compound	space group	system	functional	remark	ionization potential [eV]	measured
HfC(0001)	P6$_{3}$/mmc, No. 194	t$_{film}$ = 9.3 Å	DFT (PBE)	-	3.95	-
ZnSnAs$_{2}$(11-20)	P3m1, No. 156	t$_{film}$ = 4.2 Å	HSEsol	-	5.84	-
SnGeBi$_{4}$Te$_{8}$	C2/m, No. 12	2D slab, 2 layers thick	vdW-DF-C09	-	5.09	-
BiSbSeTe$_{2}$	Pm, No. 6	2D slab, 2 layers thick	DFT-LDA	doubtful	5.05	-
monoclinic InSe	C2/m	sheet, 2 layers	DFT-LDA	-	5.53	-
ZrSe$_{2}$(1 0 0)	Pca2$_{1}$, No. 29	t$_{film}$ = 6.7 Å	rSCAN	-	4.34	ZrSe2 (P-3m1): ionisation energy = 6.12 eV (single crystal, (001) face, photoemission)
Si5C3Ge2	C2	(100) surface, 15.3 Å film	HSE06 hybrid DFT	doubtful: the cells may differ in a second way, such as a distortion that only some of them made, so their differences needn't come from the stated change	4.97	-
Ga$_{2}$TeSe	P3m1, No. 156	2D slab, 2 layers thick	HSE06@PBE	-	5.29	-
InGaS$_{2}$	P-3m1, No. 164	2D slab, 2 layers thick	HSE06@PBE	-	6.36	-
InGaSe2	-	sheet	revPBE	doubtful	5.81	-
SnZnSi$_{2}$O$_{6}$(0 0 1)	C2/c, No. 15	t$_{film}$ = 5.1 Å	DFT (PBEsol)	-	6.81	-
YNbO$_{4}$(1 0 0)	P2$_{1}$, No. 4	t$_{film}$ = 15.6 Å	PBE0@PBE	-	8.37	-
MoCrO$_{5}$S	Pm, No. 6	2D slab, 2 layers thick	PBE+D3(BJ)	doubtful	7.92	-
LaCuOSe(1 0 0)	P4/nmm, No. 129	t$_{film}$ = 6.0 Å	DFT (PBEsol)	-	3.35	-
MnCoF$_{4}$	-	(100)-oriented slab, film thickness ca. 10 Å, Miller indices {110} in the underlying tetragonal lattice, H substitution at the outermost F positions	PBE+U	-	3.99	-
SnGeSe$_{2}$(1 1 0)	Cmc2$_{1}$, No. 36	t$_{film}$ = 12.5 Å	r2SCAN meta-GGA	-	4.89	-
CdSb(0 0 1)	Pbca, No. 61	t$_{film}$ = 8.5 Å	DFT (PBEsol)	-	4.57	-
SiP	-	2D slab	PBE+D3(BJ)	-	5.83	-
Zn$_{2}$SSe(11-20)	R3m, No. 160	t$_{film}$ = 5.8 Å	DFT (PBEsol)	-	5.82	-
GeTe	-	(11-20)-oriented slab, slab thickness of about 10 Å	DFT (PBEsol)	-	4.78	-
WMoO$_{6}$	Pmn2$_{1}$, No. 31	2D slab, 2 layers thick	r2SCAN+rVV10	-	8.51	-
B4 MgO(10-10)	-	t$_{film}$ = 8.6 Å	HSE03	-	6.40	MgO (Fm-3m): ionisation energy = 9.1 eV (UPS)
zinc-blende AlSb(1 1 0)	-	t$_{film}$ = 8.8 Å	DFT (PBE)	-	4.87	ionisation energy = 5.22 eV (single crystal, (110) face, 2e+17 carriers per cm³, 300 K, p-type, photoemission threshold)
ScAlN$_{2}$(11-20)	P3m1, No. 156	t$_{film}$ = 6.7 Å	DFT-LDA	-	4.65	-